[GGA-PBEsol] PbFCl-type SrFCl, Se substitutional on Cl (Se_Cl), substitution level 1/8: theoretical max. energy gap near EF = 4.043 eV, theoretical HOMO-LUMO gap = 0.245 eV
[HSE06@PBE] MgCdZn2O4 in P3m1, neutral Mg interstitial, 32-atom cell (remark: doubtful): theoretical max. energy gap near EF = 1.375 eV
[HSE] trigonal Ga2AlAs3 in P3m1: theoretical max. energy gap near EF = 1.705 eV, theoretical HOMO-LUMO gap = 1.705 eV
[PBEsol+D3] tetragonal ordered Cd0.5Zn0.5Te in P-4m2, ε_biaxial = -2%, strain plane (001): theoretical max. energy gap near EF = 0.629 eV, theoretical HOMO-LUMO gap = 0.629 eV
[GGA-PBEsol] SnSi3C4 in P3m1, Ga substituting for Sn, under -1.5% of biaxial strain in the (0001) plane (on the ordered crystal's own axes), 1 in 4: theoretical max. energy gap near EF = 0.927 eV, theoretical HOMO-LUMO gap = 0.000 eV
[PBE0] cubic rubidium hexachloroplumbate in Fm-3m: theoretical max. energy gap near EF = 3.493 eV, theoretical HOMO-LUMO gap = 3.191 eV
[DFT-LDA] ScGaAl2N4 in Pm, O substituting for N (next to 1 Al, 2 Ga and 1 Sc), under +1.6% of biaxial strain in the (001) plane ({10-10} on the underlying hexagonal axes), 25% O: theoretical max. energy gap near EF = 1.814 eV, theoretical HOMO-LUMO gap = 0.000 eV
[GGA-PBEsol] orthorhombic Mg3ZnS3O in Amm2, neutral vacant Zn site (Va_Zn), calculated in a cell of 32 atoms: theoretical max. energy gap near EF = 2.170 eV, theoretical HOMO-LUMO gap = 0.000 eV
[HSE06+D3(BJ)] NaSr2LaTi4O12 in P-42m, neutral Na-on-Ti antisite, 40-atom cell: theoretical max. energy gap near EF = 2.665 eV, theoretical HOMO-LUMO gap = 0.113 eV, net spin magnetic moment per cell = 3 Bohr magnetons, maximum local spin moment = 0.498 Bohr magnetons
[r2SCAN+D3(BJ)] Sn3GeSi2N8 in C2: theoretical max. energy gap near EF = 1.295 eV, theoretical HOMO-LUMO gap = 1.295 eV
[optB86b-vdW+U] Na4MnFeCl8 in P2/m (remark: doubtful): theoretical max. energy gap near EF = 3.857 eV
[r2SCANh] monoclinic MgSn2O3 in P21/m: theoretical max. energy gap near EF = 1.518 eV, theoretical HOMO-LUMO gap = 1.518 eV
[HSE] defect chalcopyrite HgGa2Se4 in I-4, Ti substituting for Ga (site 1 of 2), 25% Ti (remark: doubtful): theoretical max. energy gap near EF = 0.800 eV; vs measured: undoped HgGa2Se4 (I-4): band gap = 1.8 eV (powder, 295 K, diffuse reflectance)
[DFT-LDA] trigonal ordered W0.75Mo0.25SSe in P3m1, neutral S-on-Se antisite (S_Se) (site 3 of 4), calculated in a cell of 36 atoms: theoretical max. energy gap near EF = 0.718 eV, theoretical HOMO-LUMO gap = 0.718 eV
[HSE06@PBE] tungsten disulfide, atomically thin sheet: theoretical max. energy gap near EF = 2.584 eV, theoretical HOMO-LUMO gap = 2.584 eV
[HSE06@PBE] monoclinic yttrium niobate in P21, neutral vacant O site (Va_O) (site 1 of 4), calculated in a cell of 24 atoms: theoretical max. energy gap near EF = 3.771 eV, theoretical HOMO-LUMO gap = 0.547 eV; vs measured: undoped YNbO4 (monoclinic fergusonite, C2/c): band gap = 4.55 eV (powder, UV-vis diffuse reflectance)